Simulation summary

Q: What does GGA-PBE give for the (010) face of ScNbSi2 [Pmn2_1] (thickness t = 13.9 Å)?
A: The IP is 2.30 eV.

Task: estimate the GGA-PBEsol result for the (001) face of Au2Cu3 [C2/m] (thickness t = 16.7 Å).
Answer: work function φ 4.73 eV

Q: What does DFT-LDA give for the (001) face of TiCr2Si6 [C222] (thickness t = 19.0 Å) (remark: doubtful: it includes the strain energy of another functional's geometry)?
A: The surface energy γ is 2.35 J m⁻².

Task: estimate the GGA-PBE result for the (11-20) surface of CoAgAl [P3m1] (4.2 Å film).
Answer: magnetic moment per atom 0.50 μB/atom

Task: estimate the r²SCAN result for the (010) surface of ZrTiW2N2 [Amm2] (14.1 Å film) (remark: doubtful: the cells may differ in a second way, such as a distortion that only some of them made, so their differences needn't come from the stated change).
Answer: work function φ 4.27 eV

Q: What does r2SCAN+rVV10 give for GeBiSbSe4 [R3m]?
A: The ΔEf is -0.29 eV per atom.

Task: estimate the revPBE+D3(BJ) result for InBAs2 [R3m].
Answer: cell volume per atom 20.4 Å³ per atom

Task: estimate the PET-OMAD-S (machine-learned potential) result for a substitutional Hf impurity at the Zr site in ZrSiS [P4/nmm] (biaxial ε∥ = -2.4% on (001), doping level 1/8).
Answer: ΔE_sub 0.23 eV

Task: estimate the GGA-PBE result for the (010) face of PtNiGe2 [Pmc2_1] (thickness t = 11.9 Å) (remark: doubtful: it includes the strain energy of another functional's geometry).
Answer: surface energy γ 1.56 J m⁻²

Q: What does GGA-PBEsol give for Co3RuSi8 [Pm-3m]?
A: The density of states N(E) averaged over approximately EF ± 0.4 eV is 0.404 states/eV per atom, the GH is 52.34 GPa, the Hill Young's modulus EH is 144.0 GPa and the ω_max(Γ) of the simulation cell is 446.3 cm⁻¹.

In experiments on CaCd2P2 (P-3m1), the band gap is 1.58 eV (powder, photoluminescence).
Q: What does HSE give for CaCd2P2 [P-3m1]?
A: The theoretical largest energy gap near the Fermi level is 1.787 eV and the theoretical HOMO-LUMO energy gap ΔEHL is 1.787 eV.

Task: estimate the HSE result for LuScTa2O8 [P2].
Answer: theoretical largest energy gap near the Fermi level 5.774 eV and theoretical HOMO-LUMO energy gap ΔEHL 5.774 eV